Computed values

According to DFT-HSE06, rhombohedral Na-Ag-Bi compound Na3Ag3Bi2 in R-3m, no. 166 has a volumetric mass density of 6.171 g/cm³, a mean nearest-neighbor separation of 3.053 Å, an a-axis length of 5.806 Å, a c of 22.41 Å and a ⟨dNN⟩ (Bi site, 3-fold coordination) of 2.832 Å.
According to HSE06@PBE, Cd6S2Se3Te in Pm (-0.8% uniaxial strain along [001]) has a theoretical smallest valence-to-conduction band gap at the same k-point of 1.107 eV.
At the MACE-MPA-0 (machine-learned potential) level, WP in I41md shows a heat of formation of -0.38 eV per atom.
At the optB86b-vdW level, orthorhombic cobalt platinum nickel silicide (CoPtNi4Si6) in Pmm2, no. 25 shows a DOS near EF (about ±0.4 eV) of 0.252 states/eV per atom.
According to DFT (LDA), trigonal Rh-Ni compound Rh7Ni2 in P-31m, no. 162 has a DOS near EF (about ±0.2 eV) of 1.757 states/eV per atom and a largest local spin magnetic moment μ_spin of 0.000 μ_B.
At the DFT-PBEsol level, tetragonal Mn-Ru-Pd-Co compound MnRu2PdCo2 in P4mm, no. 99 (in the unit cell of MnFe2PdCo2) shows a theoretical band-gap energy of 0.00 eV.
At the DFT-PBEsol level, orthorhombic W-Au compound WAu3 in Pmmn, no. 59 (uniaxial [010] strain of +0.75%) shows a DOS near EF (about ±0.2 eV) of 1.077 states/eV per atom, a strain energy of 0.381 meV per atom and a σ (uniaxial, tension positive) of 1.053 GPa.
At the DFT-r2SCAN level, hcp Rh shows a DOS near EF (about ±0.2 eV) of 1.639 states/eV per atom.
According to MACE-MPA-0 (machine-learned potential), rhombohedral Mg6S3Se2Te in R3m, no. 160 has a V/N of 26.4 Å³ per atom.
According to DFT-PBEsol, monoclinic CaSe2O5 in C2/c, no. 15 has a V/N of 15.8 Å³ per atom. As measured, CaSe2O5 (Pbca) has a volume of 14.98 Å³/atom (diffraction).
According to MACE-MPA-0+D3(BJ) (machine-learned potential), Zn7S3Se4 in Imm2 (-1% biaxial strain in the (001) plane) has a strain energy of 0.960 meV per atom and a mean in-plane normal stress in the tension-positive convention of -0.731 GPa.
According to r2SCAN+D3(BJ), C8H12N4 in P-1 (remark: doubtful) has a hole effective mass mh* harmonically averaged over directions of 7.808 m₀.
According to r2SCAN+SOC, trigonal Pb2Ge3C in P3m1, no. 156 (in the unit cell of Sn2Ge3C) has a DOS near EF (about ±0.2 eV) of 0.133 states/eV per atom.
According to DFT-r2SCAN, tetragonal calcium cobalt germanide (CaCoGe) in P4/nmm, no. 129 has a V/N of 18.7 Å³ per atom.
According to DFT-PBEsol, hexagonal barium silver phosphide (BaAgP) in P63/mmc, no. 194 has an a-axis length of 4.428 Å, a c of 8.842 Å, a volumetric mass density of 6.109 g/cm³ and a mean nearest-neighbor separation of 2.831 Å. Measurements on it find a = 4.496, c = 8.828 Å (diffraction).
According to DFT-r2SCAN, FeSi-type PtAl (uniaxial [001] strain of -1.6%) has a DOS near EF (about ±0.2 eV) of 0.186 states/eV per atom, a strain energy of 2.827 meV per atom and a σ (uniaxial, tension positive) of -3.913 GPa.